First-principles data

* chalcopyrite AgInSe₂ (I4̄2d): OFR2 mean atomic volume 27.4 Å³/atom [lab value: volume 27.00 Å³/atom (diffraction)]
* In3Ag2Co2Sb3 (P3m1), -3.6% uniaxial strain along [1-100]: rVV10 D(E) averaged from about 0.2 eV below to about 0.2 eV above EF 0.550 states/eV per atom
* IrNiSi₄ (R3̄m), uniaxial [0001] strain of +0.8%: r2SCAN D(E) averaged from about 0.2 eV below to about 0.2 eV above EF 0.184 states/eV per atom
* Ti₂NiLi₅ (I4/mmm): HSE06 (remark: without LO-TO splitting) highest Γ-point phonon frequency 443 1/cm
* C₁₀H₄Br₂N₄S₄ (P2₁/c), pressurized to 2 GPa: r2SCAN+rVV10 conduction-band effective mass 1.55 m_0
* AsTlF6 (R-3): r2SCAN (remark: doubtful) hole effective mass (harmonic mean over directions) 1.606 m_0
* C2H3N (P21/c), at 3 GPa: r2SCAN+D3(BJ) conduction-band effective mass 1.49 m_0
* PtIrNi (P3m1): SevenNet-0 (machine-learned potential) ΔHf 0.07 eV atom⁻¹
* VSn₂PtS₈ (P2/m), uniaxial [100] strain of -1.2%: rev-vdW-DF2 mean atomic volume 20.4 Å³/atom
* Hf2AlC MAX phase (P63/mmc): HSE06 D(E) averaged from about 0.2 eV below to about 0.2 eV above EF 0.234 states/eV per atom, Hill shear modulus 117.6 GPa, VRH Young's modulus 277.4 GPa, elastic stiffness constant C11 317.0 GPa, elastic stiffness constant C12 63.14 GPa, elastic stiffness constant C13 65.80 GPa
* Fe₃Si₂ (R3̄m), -0.75% (0001) biaxial strain: r2SCAN net spin moment 1.23 μ_B/atom
* MgSnBr₆ (P312): PET-MAD-S 1.6 (machine-learned potential) Hill shear modulus 18.48 GPa, VRH Young's modulus 46.54 GPa, elastic stiffness constant C11 55.49 GPa, elastic stiffness constant C12 20.72 GPa, elastic stiffness constant C13 19.39 GPa, elastic stiffness constant C33 60.13 GPa
* Na₂ZrSeO₆ (R3̄): PBEsol elastic stiffness constant C33 247.1 GPa
* ordered MgGe₀.₅Si₀.₅O₃ (Cc), uniaxial [001] strain of +1.2%: LDA computed VBM–CBM gap 3.35 eV
* B₇N₃P₃As (Imm2), uniaxial [001] strain of +1.6%: r2SCAN mean atomic volume 9.4 Å³/atom
* D019 WCo₃ (P6₃/mmc): HSE06 (remark: doubtful) mean atomic volume 11.5 Å³/atom [lab value: volume 11.69 Å³/atom (diffraction)]